DFT results

Mg₂BiSbO₆ [R-3, rhombohedral]
functional: r2SCAN+D3(BJ)
V/N: 13.0 Å³/atom

La₂NiPtBi₂ [P-4m2, tetragonal]
functional: PBEsol+DMFT
computed bandgap: 0.00 eV

Ta₂Si [I4/mcm, tetragonal], +2.4% [100] uniaxial strain
functional: HISS
V/N: 16.0 Å³/atom

Zr3Ti3SiAs2 [P-62m]
functional: SevenNet-0 (machine-learned potential)
V/N: 18.0 Å³/atom

Ti₂Cr₂C₃ [C2/m, monoclinic]
functional: HISS
computed bandgap: 0.00 eV

K2Tl3InBr6 [C2], +1.5% biaxial strain in the (001) plane
functional: DFT (r2SCAN)
computed bandgap: 2.80 eV

SrSnF₆ [P312, trigonal]
functional: WC
effective mass of electrons: 0.83 mₑ

InGa₃Al₃Sb₇ [R3m, rhombohedral]
functional: AM05
remark: doubtful: it includes the strain energy of another functional's geometry
ΔEf: -0.09 eV/atom

Mg₃PtGa₃Ge₂ [P-62m, hexagonal]
functional: DFT (r2SCAN)
ΔEf: -0.39 eV/atom

GaSe [Pnnm, orthorhombic]
functional: hybrid DFT (HSE06)
computed minimum direct energy gap: 2.243 eV
experimental value: GaSe (phase not stated): smallest direct gap 2.13 eV (single crystal, 10 K, direct, at zone centre, n=1 exciton energy plus binding energy, excitonic reflection spectrum)

Ta₂Au [Fmmm, orthorhombic]
functional: hybrid DFT (HSE06)
D(E) averaged from about 0.4 eV below to about 0.4 eV above EF: 0.499 states/eV per atom

InGaAl₂Sb₄ [P3m1, trigonal]
functional: hybrid DFT (HSE06)
computed minimum direct energy gap: 0.593 eV

rock-salt GaTe [Fm-3m, cubic], -3% [111] uniaxial strain
functional: DFT (PBEsol)
D(E) averaged from about 0.2 eV below to about 0.2 eV above EF: 0.391 states/eV per atom
average electron speed at the Fermi level: 11.52 10⁵ m/s
E(ε) − E(0): 2.988 meV atom⁻¹
applied uniaxial stress (σ > 0 for tension): -1.494 GPa

Zr₂Mo₃Ir [R-3m, rhombohedral]
functional: r2SCAN+rVV10
V/N: 17.6 Å³/atom

AgGaGeSe₄ [I-4, tetragonal]
functional: HISS
computed minimum direct energy gap: 2.615 eV
experimental value: Ag0.5Ga0.5Ge0.5Se2 (alloy, I-42d): band gap 2.01 eV (UV-Vis diffuse reflectance)

MoSi [Pm-3m, cubic]
functional: DFT-LDA
ΔEf: -0.16 eV/atom